NaTi2O4 in P21/m by r2SCAN+U → calculated density 3.48 g/cm³, energy relative to the most stable decomposition products 48 meV/atom
Cd4SiSe6 in Cc by HSE06 with spin-orbit coupling → HSE06 conduction-band-edge Rashba constant 0.02 eV Å, valley splitting energy at the top of the valence band with the HSE06 hybrid functional 0.000 meV, difference between the minimum direct gap and the fundamental gap (HSE06+SOC) 0.00 eV
Li3U3P4 in I-43d by DFT-PBE → site magnetic moment (max.) 2.30 Bohr magnetons, μ_0M_s 0.59 T, magnitude of the spin polarisation of the Fermi-level density of states 85 %, energy of the lowest non-ferromagnetic order relative to the ferromagnetic state 52.7 meV per magnetic atom
TlCu(SO4)(OH) in P21/m by DFT-PBEsol → maximum hopping amplitude t_max of the frontier d bands 0.095 eV, frontier d-level spread 0.00 eV, frontier d bandwidth W_d 0.52 eV, dimensionality of the network of ions linked by large transfer integrals 1
Li2MnTeSe in I212121 by DFT-HSE06 → cell volume per atom 24.4 A^3/atom
Li2AgCuF6 in R-3 by DFT-r2SCAN → heat of formation -2.21 eV atom⁻¹
Lu3PtAg2Al3 in P-62m, compare: mixture by BEEF-vdW against the same mixture → E(compound) − E(competing-phase mixture) in BEEF-vdW 46 meV/atom
vacancy-ordered double perovskite Rb2PdBr6 in Fm-3m by an optimally tuned hybrid (PBE-based) → tuned short-range exact-exchange admixture 37.4 %, spatial spread of the Wannier orbital on which the hybrid functional is tuned 3.24 Å²
Pr2ScNbAs2 in P-4m2 by DFT-r2SCAN → calculated density 6.77 g/cm³, energy relative to the most stable decomposition products 156 meV/atom, density of states at the Fermi level 0.56 per eV per atom
NaSr2BrO6 in C2/m by DFT-r2SCAN → cell volume per atom 12.5 A^3/atom
MnRhIr2Si2 in P21/m by DFT-r2SCAN → energy of the lowest non-ferromagnetic order relative to the ferromagnetic state -40 meV per magnetic atom
LuMg3N3 in P63/mmc by DFT-r2SCAN → calculated minimum vertical gap between the valence and conduction bands 2.57 eV
pyrite-type RhTe2 by DFT-PBE → net spin moment 0.00 μB per atom
ScTi3S6 in P1 by DFT-PBE → heat of formation -1.54 eV atom⁻¹
LiSrF3 in Pm-3m by DFT-r2SCAN → B_0 87 GPa
CuNb3Se6 in P6322 by r2SCAN+rVV10 (remark: the magnetic order is undecided) → site magnetic moment (max.) 0.27 Bohr magnetons, μ_0M_s 0.00 T, magnitude of the spin polarisation of the Fermi-level density of states 0.0 %, energy of the lowest non-ferromagnetic order relative to the ferromagnetic state -3 meV per magnetic atom
BeTe in P42/mnm by DFT-r2SCAN → net spin moment 0.00 μB per atom
KPrSiS4 in P21 by HSEsol (remark: 4f moments left out) → net spin moment 0.00 μB per atom
Lu3Ru2Ge3 in Cmcm by DFT-r2SCAN → cell volume per atom 18.9 A^3/atom
Na4NiPdP4 in C2/m by DFT-HSE06 → calculated electronic band gap 0.97 eV
GdNi2 in Fd-3m by DFT-PBE → net spin moment 0.00 μB per atom [experimental value: saturation moment per atom = 2.206 μB (polycrystal, 5 K, magnetisation isotherm)]
half-Heusler TiCoSn by DFT-PBE → cell volume per atom 17.6 A^3/atom [experimental value: volume = 18.08 Å³/atom (diffraction)]
ErRh2Si in Pnma by DFT-PBE → cell volume per atom 16.6 A^3/atom
Pb2O(SeO4) in C2/m by an optimally tuned hybrid (PBE-based, with a spin-orbit correction) → min. direct gap minus E_g (optimally tuned hybrid DFT) 0.32 eV